First-principles data

Formula, Symmetry, Case, Theory, Result, observed
monoclinic zirconia, -, "(110) facet, 10.9 Å film", PBEsol, surface energy per unit area 1.36 J/m^2, "ZrO2 (monoclinic, P21/c): mean surface energy 3.4 J/m² (surface enthalpy, anhydrous surface, averaged over facets, calorimetry on nanoparticles)"
LaCu2BiO2Te2, P4mm, "neutral Te-on-Cu antisite, 32-atom cell", r2SCAN+rVV10, calculated electronic gap between occupied and empty levels 0.000 eV, -
beta-tellurium trioxide, -, "tin atom occupying a tellurium lattice site, 1 in 8", MS-B86bl, net magnetic moment of the simulation cell (spin only) 2 μB; maximum local spin moment 0.173 μB, -
Y8GaAl2, P-1, "neutral Y vacancy (next to 3 Al, 1 Ga and 7 Y), 33-atom cell", HSE06, density of electronic states g(E) within roughly 0.4 eV on either side of the Fermi level 0.769 states/eV per atom, -
CuAu-type NiPt, -, -, HISS, density of electronic states g(E) within roughly 0.4 eV on either side of the Fermi level 0.295 states/eV per atom; spin polarization ratio near the Fermi energy -32.69 %; maximum local spin moment 1.341 μB, "Ni0.5Pt0.5 (alloy, Fm-3m): ordered moment 0.28 μB (for Ni, magnetic diffuse neutron scattering)"
ordered Mg0.5Cd0.5S, #26, "(010) facet, 14.1 Å film", PBEsol, E_vac − E_VBM 6.43 eV, -
BaAu12, #12, "indium atom occupying a gold lattice site (site 2 of 3), 1 in 24", PET-MAD-S 1.6 (machine-learned potential), substitution energy -0.42 eV, -
MgCdHg2Se4, I-42m, "Ag substituting for Cd, 1 in 4", r²SCAN, unit cell dimension a 6.083 Å; unit cell dimension c 12.26 Å; mean distance between the dopant and its 4 nearest neighbours 2.621 Å; change in average atomic volume -0.554 %, -